Calculated properties

beta-InSe in P6_3/mmc, neutral selenium vacancy, 32-atom simulation cell, +1.5% equibiaxial strain parallel to (0001) by PBE0@PBE => calculated maximum gap around the Fermi energy 1.308 eV, calculated occupied-unoccupied gap 1.308 eV; vs experiment: InSe (P63/mmc): band gap 1.34 eV (as the energy of the lowest free exciton, at 17 K, by optical absorption, on a single crystal)
Hf1 O4 Sn1 in Cmmm, neutral oxygen vacancy (next to 1 Hf and 2 Sn), cell size N_atoms = 24 by HSE06@PBE => calculated maximum gap around the Fermi energy 1.639 eV, calculated occupied-unoccupied gap 1.639 eV
Al2TaNbN4O2 in P1, C substituting for N (site 3 of 4), 1 in 12 by HSE06@PBE => calculated maximum gap around the Fermi energy 2.269 eV, calculated occupied-unoccupied gap 1.887 eV, net magnetic moment of the simulation cell (spin only) 1 μ_B, maximum spin magnetic moment on a single atom 0.187 μ_B
rock-salt AgBr in Fm-3m, Zn substituting for Ag, 1 in 16 by GGA-PBEsol => calculated maximum gap around the Fermi energy 0.312 eV, calculated occupied-unoccupied gap 0.000 eV; vs experiment: undoped AgBr (Fm-3m): band gap 2.8 eV (probably from optical gap)
ordered InGa0.5Al0.5O3 in R3, neutral aluminum vacancy, cell size N_atoms = 40 by GGA-PBEsol => calculated maximum gap around the Fermi energy 1.880 eV, calculated occupied-unoccupied gap 0.000 eV
Na3 Sb1 in Cmcm, bismuth replacing antimony, -1.2% (11-20) epitaxial strain, dopant fraction 1/8 by r²SCAN => calculated maximum gap around the Fermi energy 0.955 eV, calculated occupied-unoccupied gap 0.955 eV; vs experiment: undoped Na3 Sb1 (α, P63/mmc): band gap 1.1 eV
ordered Sb2S0.5Se2.5, neutral selenium vacancy (site 2 of 3) in a sheet, cell size N_atoms = 20 by GGA-PBEsol => calculated maximum gap around the Fermi energy 0.260 eV, calculated occupied-unoccupied gap 0.260 eV
TlBiTe2 in R-3m, Ca substituting for Tl, 1 in 7 by GGA-PBE => calculated maximum gap around the Fermi energy 0.649 eV, calculated occupied-unoccupied gap 0.000 eV